Calculated properties

TM predicts that Al6NP4As [P3m1] has a volume of 18.9 Å³ per atom.
mBEEF gives InCuS2 [R-3m] an electron band mass of 0.24 mₑ. Measurements on InCuS2 (I-42d) find an electron mass of 0.16 m_e.